Within r2SCAN+U and HSE06, monoclinic cobalt hydroxychloride (Co2(OH)3Cl) (space group C2/m) is found to have a strongest IR peak position of 3721 1/cm, an integrated intensity of the strongest infrared absorption band of 793 km/mol, an IR intensity summed over all modes of 3933 km/mol and a highest LO frequency of the IR-active modes of 3739 1/cm. triclinic C8H10CoN4O6S2 (space group P-1) was studied in r2SCAN+rVV10 (remark: without LO-TO splitting), where its highest phonon wavenumber at q = 0 (without LO–TO splitting) equals 3493 1/cm. Experimentally, GeO2 (phase not stated) has a formation enthalpy of -580 kJ/mol (298 K). Within DFT (r2SCAN), GeO2 (space group Ama2) is found to have a ΔHf of -1.74 eV atom⁻¹. Within DFT (r2SCAN), SrCaYRuO6 (space group Pc) (at 300 K) is found to have a median mean free path of heat-carrying phonons of 32 nm, a median velocity of the phonons responsible for heat conduction of 3.5 km/s and a median lifetime of heat-carrying phonons of 7.1 ps. Within DFT (r2SCAN), orthorhombic SrSi6N8 (space group Imm2) (at 600 K) is found to have a 100 × F_cubic/F_harmonic at classical thermal displacements of 16, a four-phonon share of heat-carrying phonon scattering in per cent of 15 and a coherence contribution to lattice thermal conductivity in percent of 9. Within r2SCAN+U, orthorhombic calcium manganese oxide (CaMnO2) (space group Pmmn) (at 300 K) is found to have an a-axis lattice thermal conductivity of a single 100 nm grain of 4.0 W/m-K, a lattice thermal conductivity κL of an individual 100 nm crystallite along the b axis of 3.1 W/m-K and a κL along c in a single 100 nm grain of 2.7 W/m-K. Within r2SCAN+SOC, conduction electrons in monoclinic bismuth titanate is found to have a largest ratio of power factor to scattering time at 300 K with a thermopower of at least 100 μV/K in magnitude of 3.4 ×10¹⁰ W/(m K² s). Within r2SCAN+rVV10, monoclinic Ag2CdSiTe3Se (space group Cm) is found to have a ΔHf of -0.23 eV atom⁻¹. Within r2SCAN+rVV10, orthorhombic calcium magnesium antimonide (Ca2MgSb2) (space group Cmc2_1) (at 600 K) is found to have a phonon thermal conductivity of 0.89 W/m-K, a κ_lat without phonon-isotope scattering of 0.89 W/m-K, a lattice thermal conductivity κL for 100 nm grains of 0.74 W/m-K, a lattice thermal diffusivity of 0.64 mm²/s, an isochoric heat capacity per unit volume of 1.38 MJ/(m³ K) and a heat-capacity-weighted anharmonic phonon linewidth as a percentage of frequency of 6.0. P-type carriers in monoclinic rubidium copper oxide (Rb3CuO2) (space group P2_1/c) was studied in r2SCAN+SOC (remark: The undoped crystal's own electrons and holes change the coefficient by 10 μV/K or more up to 10¹⁸ per cm³ at 900 K, and the second set's often at heavier doping and lower temperature too. Those values hang on the gap, and on giving electrons and holes the same relaxation time. r2SCAN usually makes a gap too narrow. HSE06 gives these bands a gap of 3.05 eV; The holes are so heavy that they may hop rather than move in bands, which the calculation assumes), where its Seebeck coefficient at 900 K and a carrier concentration of 1e+18 cm⁻³ equals 865 μV K⁻¹, its Seebeck coefficient at 900 K and a carrier concentration of 1e+19 cm⁻³ equals 679 μV K⁻¹, its Seebeck coefficient at 900 K and a carrier concentration of 1e+20 cm⁻³ equals 481 μV K⁻¹ and its Seebeck coefficient at 900 K and a carrier concentration of 1e+21 cm⁻³ equals 282 μV K⁻¹. Within r2SCAN+rVV10, monoclinic scandium(III) telluride (Sc2Te3) (space group P2_1/m) (at 300 K) is found to have a frequency below which phonons contribute 50% of κL of 36 1/cm and a frequency below which phonons contribute 90% of κL of 86 1/cm. Within DFT (r2SCAN), rhombohedral Sr6CaZr(BO3)6 (space group R-3) (at 300 K) is found to have a 100 × F_cubic/F_harmonic at classical thermal displacements of 14, a four-phonon share of heat-carrying phonon scattering in per cent of 15 and a coherence contribution to lattice thermal conductivity in percent of 36. monoclinic BaCl2·2H2O (space group P2_1/c) was studied in DFT (r2SCAN), where its Ba-projected ⟨ωph⟩ equals 84 1/cm, its O-projected ⟨ωph⟩ equals 372 1/cm, its H-projected ⟨ωph⟩ equals 1652 1/cm and its Cl-projected ⟨ωph⟩ equals 132 1/cm. orthorhombic Ba2GeSe4 (space group Ama2) was studied in r2SCAN+rVV10, where its Ba-projected ⟨ωph⟩ equals 80 1/cm, its Ge-projected ⟨ωph⟩ equals 202 1/cm and its Se-projected ⟨ωph⟩ equals 128 1/cm. Measurements on Gd2Hf2O7 (Fd-3m) find a highest zone-centre phonon of 767 cm⁻¹ (powder, Raman). Within DFT (r2SCAN), monoclinic gadolinium hafnate (Gd2Hf2O7) (space group C2/m) (remark: without LO-TO splitting) is found to have a highest phonon wavenumber at q = 0 (without LO–TO splitting) of 839 1/cm. rhombohedral magnesium nickel oxide (Mg3Ni5O8) (space group R-3m) was studied in r2SCAN+U, where its root-mean-square displacement of magnesium along the c axis at 298 K equals 0.066 Å, its Mg RMS displacement ⊥ c at 298 K equals 0.064 Å, its root-mean-square displacement of nickel along the c axis at 298 K equals 0.059 Å, its Ni RMS displacement ⊥ c at 298 K equals 0.059 Å, its root-mean-square displacement of oxygen along the c axis at 298 K equals 0.065 Å and its O RMS displacement ⊥ c at 298 K equals 0.065 Å. Within r2SCAN+SOC, orthorhombic yttrium aluminum silicide (YAlSi) (space group Cmcm) (remark: The undoped crystal's own electrons and holes change the coefficient by 10 μV/K or more up to 10²¹ per cm³ at 300 K, up to 10²¹ at 600 K and up to 10²¹ at 900 K, and the second set's often at heavier doping and lower temperature too. Those values hang on the overlap, and on giving electrons and holes the same relaxation time. r2SCAN can close a real gap) is found to have an intrinsic carrier conc. (T = 300 K) of 3.3e+21 cm⁻³, an intrinsic carrier conc. (T = 600 K) of 3.3e+21 cm⁻³ and an intrinsic carrier conc. (T = 900 K) of 3.3e+21 cm⁻³. Within DFT (r2SCAN), tetragonal Sr3CaMn2O5S2 (space group I-4m2) is found to have a F_vib(50 K) of 49 meV atom⁻¹, a F_vib(100 K) of 47 meV atom⁻¹, a F_vib(200 K) of 35 meV atom⁻¹, a F_vib(298 K) of 13 meV atom⁻¹, a F_vib(600 K) of -93 meV atom⁻¹ and a F_vib(1000 K) of -290 meV atom⁻¹. Within HSE06+SOC, p-type carriers in hexagonal BaZn3ScGaO7 (space group P6_3mc) is found to have a Seebeck coefficient at 900 K and a carrier concentration of 1e+18 cm⁻³ of 838 μV K⁻¹, a Seebeck coefficient at 900 K and a carrier concentration of 1e+19 cm⁻³ of 639 μV K⁻¹, a Seebeck coefficient at 900 K and a carrier concentration of 1e+20 cm⁻³ of 441 μV K⁻¹ and a Seebeck coefficient at 900 K and a carrier concentration of 1e+21 cm⁻³ of 242 μV K⁻¹. Within DFT (r2SCAN), triclinic Ge2B2O5 (space group P1) is found to have a cv at 298 K of 0.566 J/(g K). Within DFT (r2SCAN), tetragonal magnesium indium nitride (Mg4In2N) (space group I4_1/amd) is found to have a plasma energy ħω_p along a of 4.5 eV and an ωp (E ∥ c) of 1.5 eV. stannite Ag2CdGeSe4 was studied in HSE06+SOC, where its intrinsic carrier conc. (T = 600 K) equals 4.5e+15 cm⁻³ and its intrinsic carrier conc. (T = 900 K) equals 1.5e+17 cm⁻³. Within DFT (r2SCAN), Ag2TiF6 (space group P-31m) (remark: has imaginary modes) is found to have an εs of 9.0. Within DFT (r2SCAN), triclinic indium tin oxide (In4Sn3O12) (space group P1) is found to have a highest LO frequency of the IR-active modes of 715 1/cm.